Calculated properties

According to HSE06@PBE, the (110) facet of zincblende SiSn (10.7 Å film, hydrogen-capped) has a calculated smallest direct gap of 1.633 eV.
At the PBE level, the (11-20) facet of α-germanium telluride (8.3 Å film) shows a calculated smallest direct gap of 0.741 eV.
According to PBE, the (110) facet of Sc4GaN5 in #12 (8.9 Å film) has a calculated smallest direct gap of 0.940 eV.
According to optB88-vdW, a free-standing 2D crystal of Ti2CO2 in #119 (3 layers) has a calculated smallest direct gap of 0.972 eV.
According to PBE0@PBE, C in Fd-3m has a calculated smallest direct gap of 7.635 eV. Measurements on it find a smallest direct gap of 7.3 eV (diamond, 298 K).
At the AM05 level, the (11-20) facet of MgCdSe2 in #156 (8.6 Å film) shows a calculated smallest direct gap of 2.224 eV.
According to PBEsol, the (110) surface of RbNaF2 in P4/mmm (5.3 Å film) has a calculated smallest direct gap of 4.496 eV.
At the HSE06@PBE level, BiSbS3 in #8 shows a calculated smallest direct gap of 1.191 eV.
According to PBEsol, the (001) facet of Cd2As3I in #15 (11.7 Å film) (remark: doubtful: the gap is so narrow that the bands may be crossed or inverted) has a calculated smallest direct gap of 0.083 eV.
At the HSE03 level, titanium dioxide(B) in #12 shows a calculated smallest direct gap of 4.193 eV. Experimentally, TiO2 (anatase, I41/amd) has a smallest direct gap of 3.98 eV (experiment quoted from earlier work).
According to HSE06@PBE, a thin (010)-oriented layer of zirconia (about 8 Å thick, with Hf for the outermost Zr) has a calculated smallest direct gap of 3.487 eV.
At the r2SCAN level, In3Ga2P2As3 in R3m shows a calculated smallest direct gap of 0.289 eV.
At the PBE0@PBE level, the (11-20) facet of hexagonal cadmium selenide (4.3 Å film) shows a calculated smallest direct gap of 3.688 eV. Experimentally, bulk CdSe (hexagonal, P63mc) has a band gap of 1.74 eV.
According to HSE06@PBE, a free-standing 2D crystal of PAsO4 in #62 (2 layers) has a calculated smallest direct gap of 6.130 eV.
According to HSE06+D3(BJ), the (111) facet of cubic silver oxide in #224 (10.9 Å film) has a calculated smallest direct gap of 1.471 eV. As measured, bulk Ag2O (Pn-3m) has a band gap of 1.35 eV (approximate).
According to LDA, the (010) facet of MgCd2C3N6 in #12 (5.2 Å film) has a calculated smallest direct gap of 2.269 eV.
According to revTPSS, the (100) surface of LaCuOSe in P4/nmm (8.0 Å film) has a calculated smallest direct gap of 1.573 eV. In experiments on bulk LaCuOSe (ZrCuSiAs type, P4/nmm), the band gap is 2.8 eV.
According to PBE+D3(BJ), a free-standing 2D crystal of BiSbSe3 in #160 (3 layers) has a calculated smallest direct gap of 0.275 eV.
According to PBE+D3(BJ), cristobalite silica in #92 has a calculated smallest direct gap of 5.532 eV. In experiments on SiO2 (P42/mnm), the optical gap is 8.75 eV (single crystal, 290 K, optical absorption threshold).
At the B3LYP level, the (100) surface of orthorhombic LaScO3 in Pnma (11.5 Å film) shows a calculated smallest direct gap of 5.258 eV. When bulk LaScO3 (Pnma) is measured, the band gap is 6.0 eV (onset of optical conductivity).
According to HSE06@PBE, Al3SbAs2 in #156 has a calculated smallest direct gap of 1.238 eV.
According to HSE03, a free-standing 2D crystal of SiSSe in #156 (4 layers) has a calculated smallest direct gap of 1.353 eV.
According to optB88-vdW, a sheet of WMoTe4 in Cm (2 layers) has a calculated smallest direct gap of 1.085 eV.
According to HSE06@PBE, hexagonal cadmium sulfide has a calculated smallest direct gap of 2.115 eV. Measurements on CdS (P63mc) find a band gap of 2.4 eV (greenockite).